DFT results

Formula & Space group & Case & Functional & Remark & Result & measured \\
\hline
InI & - & (001) surface slab, about 12 Å thick, with potassium in place of the outermost indium & HSEsol & - & calculated E_gap 2.6 eV & - \\
rhombohedral NiPt(11-20) slab & No. 166 & 5.4 Å thick film & LDA & - & average DOS within approximately ±0.2 eV of the Fermi level 1.889 states/eV per atom; spin polarisation of the electronic states near the Fermi level -67.36 %; maximum atom-resolved spin moment 0.908 μ_B & - \\
zinc-blende GaP & F-43m & (110) surface, 11.6 Å film & PET-OMat-S (machine-learned potential) & - & surface energy per unit area 0.7 J/m^2 & surface energy 1.5 J/m² (single crystal, (110) face, indentation bend fracture) \\
cubic MgZnAl4O8 & No. 216 & V(O)× (next to 3 Al and 1 Mg), 28 atoms/cell & HSE06@PBE & - & calculated maximum gap around the Fermi energy 3.232 eV; calculated occupied-unoccupied gap 3.232 eV & - \\
Rh3Si2 & - & (0001) film, about 10 Å thick & LDA & - & calculated E_gap 0.0 eV & - \\
cubic ScZrCo4 & No. 216 & V(Co)×, 24 atoms/cell & PBEsol & - & average outward relaxation of the first-neighbor shell around the defect 0.011 Å; maximum host-atom displacement 0.046 Å & - \\
monoclinic Ti3CN2 & No. 15 & - & PBE & doubtful: it includes the strain energy of another functional's geometry & E_form -1.6 eV atom⁻¹ & - \\
trigonal Ga2TeSe & No. 156 & 2D form, number of layers: 3 & LDA & doubtful & ionisation energy 4.7 eV & - \\
tetragonal ZnCdSi2Bi4 & No. 82 & - & SevenNet-0 (machine-learned potential) & - & speed of sound (shear waves, polycrystal) 0.936 km/s; ΘD (elastic) 98.49 K & - \\
tetragonal LaSbTe(100) slab & No. 129 & 6.5 Å thick film & LDA & doubtful & average DOS within approximately ±0.2 eV of the Fermi level 0.765 states/eV per atom & - \\
CaTaO3 & Pm-3m & neutral Ca vacancy, 40-atom cell, from the pure elements & MACE-MPA-0 (machine-learned potential) & - & formation energy E_f 0.2 eV & - \\
orthorhombic Cs2PdPt2Se4 & No. 69 & - & rVV10 & - & calculated E_gap 0.7 eV & - \\
rhombohedral GaAlAsSb & No. 160 & Ge(As), 1 in every 7, with +0.8% equibiaxial strain parallel to (0001) in the ordered crystal's frame & rSCAN & - & calculated maximum gap around the Fermi energy 0.783 eV; calculated occupied-unoccupied gap 0.000 eV & - \\
orthorhombic SiC7 & No. 38 & - & PBE & - & calculated E_gap 1.7 eV & - \\
Ca2N & R-3m & (11-20) surface, 5.3 Å film & PET-OMAD-S (machine-learned potential) & - & surface energy per unit area 0.8 J/m^2 & - \\
orthorhombic In2SeS(100) slab & No. 31 & 4.0 Å thick film & HSE06@PBE & - & ionisation energy 5.8 eV & - \\
ZrTiGe2Si2 & C2 & Al substituting for Si (14-fold site), 1 in 12 & PBEsol & - & energy of substitution 0.4 eV & - \\
rhombohedral ScZnAlO4(11-20) slab & No. 160 & 6.5 Å thick film & PBEsol & - & ionisation energy 5.4 eV & - \\
Li9Bi2Sb & Immm & (001) surface, 7.0 Å film & r2SCAN+D3(BJ) & - & ionisation energy 4.2 eV & - \\
Zr2NbC2N & P-3m1 & (10-10) surface, 8.4 Å film & PBEsol & - & mean nearest-neighbour distance 2.139 Å; slab thickness d between the centres of the outermost atoms 7.091 Å; shortest interatomic distance 2.051 Å & - \\
Nb4S4Te3Se & - & sheet & PBEsol & - & mixing energy relative to isostructural NbSSe and NbSTe sheets 2.518 meV/atom & - \\
monoclinic MgSiO3(100) slab & No. 12 & 20.8 Å thick film & HSE06@PBE & - & electron affinity (EA) 3.0 eV & - \\
cubic MoNiSi(110) slab & No. 216 & 9.9 Å thick film & PBE & - & surface energy per unit area 1.7 J/m^2 & - \\
cubic CoNi3Si8 & No. 221 & - & PBE & - & average DOS within approximately ±0.4 eV of the Fermi level 0.214 states/eV per atom & - \\
beta-MoSi2 & - & - & rSCAN & doubtful: it includes the strain energy of another functional's geometry & E_form -0.4 eV atom⁻¹ & MoSi2 (I4/mmm): formation enthalpy -132 kJ/mol, or -0.455 eV/atom (298 K, Knudsen effusion) \\
InPS4 & C2 & under +0.75% of biaxial strain in the (100) plane & HSE06@PBE & - & calculated maximum gap around the Fermi energy 3.336 eV; calculated occupied-unoccupied gap 3.336 eV & unstrained InPS4 (I-4): band gap 3.44 eV \\
HfNbN2 & C2/m & - & PBEsol & - & average DOS within approximately ±0.2 eV of the Fermi level 0.335 states/eV per atom & - \\
monoclinic WMoTe4 & No. 11 & - & r2SCAN+D3(BJ) & - & average DOS within approximately ±0.4 eV of the Fermi level 0.289 states/eV per atom & - \\
orthorhombic Ta2O5(010) slab & No. 59 & 6.6 Å thick film & PW91 & - & electron affinity (EA) 3.6 eV & Ta2O5 (phase not stated): electron affinity 3.3 eV \\
mullite-type Bi2Al4O9 & - & V(Al)× (4-fold site), 30 atoms/cell & PBEsol & - & calculated maximum gap around the Fermi energy 2.028 eV; calculated occupied-unoccupied gap 0.106 eV & - \\
rock-salt CdO(001) slab & - & 11.9 Å thick film & PBE+D3 & doubtful & electron work function 4.9 eV & - \\
trigonal Nb2C(10-10) slab & No. 164 & 5.4 Å thick film & PBEsol & - & average DOS within approximately ±0.2 eV of the Fermi level 1.007 states/eV per atom & - \\